HfTiWMoSi4 in Pmm2, (1,1) superlattice; PBE; mean atomic volume: 15 A^3/atom
Sb3AlP4 in Pmm2; MACE-MPA-0 (machine-learned potential); mean atomic volume: 23 A^3/atom
ZrTi2VGe4 in Pmmm; PBE; mean atomic volume: 17 A^3/atom
fluorite-type nickel disilicide; SevenNet-0 (machine-learned potential); mean atomic volume: 13 A^3/atom; vs expt.: volume = 13.17 Å³/atom (diffraction)
Zn2AlInP2S2 in R3m, (2,2) superlattice; PBEsol; mean atomic volume: 21 A^3/atom
Co2Pt2CuNi in Pmm2, (1,1) superlattice; EAM (force field); mean atomic volume: 12 A^3/atom
cubic antiperovskite Cu3PdN; PBE; mean atomic volume: 12 A^3/atom
CoPtNi2Cu2 in P3m1, (1,1) superlattice; EAM (force field); mean atomic volume: 12 A^3/atom
BeFeCoSi in F-43m; PBEsol; mean atomic volume: 9 A^3/atom
B1 calcium telluride; SCAN; mean atomic volume: 33 A^3/atom; vs expt.: volume = 31.93 Å³/atom (diffraction)
wurtzite indium antimonide; PET-MAD-S 1.6 (machine-learned potential); mean atomic volume: 35 A^3/atom; vs expt.: InSb (F-43m): volume = 33.85 Å³/atom (diffraction)
Sn2Pb2Se2TeS in P4/mmm, (3,3) superlattice; PET-OMat-S (machine-learned potential); mean atomic volume: 30 A^3/atom
Bi2ScFeO6 in R3, (1,1) superlattice; SevenNet-l3i5 (machine-learned potential); mean atomic volume: 13 A^3/atom
Cs2MgCdBr6 in P-3m1, (1,1) superlattice; LAK; mean atomic volume: 34 A^3/atom
MnFeCo6 in Pmm2, (1,1) superlattice; MEAM (force field); mean atomic volume: 11 A^3/atom
In2GaSb3 in I-4m2; PBE; mean atomic volume: 34 A^3/atom